Computed values

hybrid DFT (HSE06) run on triclinic Al6Cu6Si11P20Se4 (space group P1) finished: theoretical bandgap energy = 2.0 eV
DFT (r2SCAN) run on InAl3O6 (space group R3) finished: formation energy from the elements = -2.9 eV/atom
DFT (r2SCAN) run on MnCoB2 (space group Pmc21) finished: max. atomic moment = 2.19 μ_B, magnetization = 0.84 T, absolute value of the spin polarization at E_F = 49 %, energy by which FM order is favored over the best competing order = 48 meV per magnetic atom [expt.: Co0.5Mn0.5B (alloy, Pnma): saturation moment per atom 0.4245 μB (VSM)]
r2SCAN+rVV10 run on K2ZnTe2 (space group Ibam) finished: cell volume per atom = 35 Å^3/atom
DFT (r2SCAN) run on CsAl(CN2)2 (space group Fdd2), no spin finished: mass per unit volume = 2.43 g/cm3, crystal binding energy relative to isolated atoms = 5.46 eV/atom
r2SCAN+U run on LiScMo3O8 (space group P63mc) finished: formation energy from the elements = -2.4 eV/atom
DFT (r2SCAN) run on CaPrMgFeO6 (space group P21), (010) surface (remark: may be polar) finished: surface formation energy = 1.5 J m-2
DFT (r2SCAN) run on cubic SnCs2Br3F3 (space group P213) finished: formation energy from the elements = -2.2 eV/atom
r2SCAN, for one domain at 0 K run on wurtzite MgS (space group P63mc) finished: magnitude of the longitudinal piezoelectric coefficient d_33 along c = 12.6 pC/N
DFT (r2SCAN) run on orthorhombic Pt2MgBaO6 (space group C2221) finished: shear modulus G = 41 GPa, Young's modulus (Y) = 107 GPa
DFT (r2SCAN) run on tetragonal Mo3B2 (space group P4/mbm) finished: formation energy from the elements = -0.4 eV/atom
r2SCAN's bands fitted to HSE06's (with spin-orbit coupling) run on triclinic Sn2Ir4LaGeSb9 (space group P1), temperature: 300, bands: hse06, carriers: electrons, doping: 19 finished: electronic band gap used (HSE06 hybrid functional, spin-orbit effects included) = 0.50 eV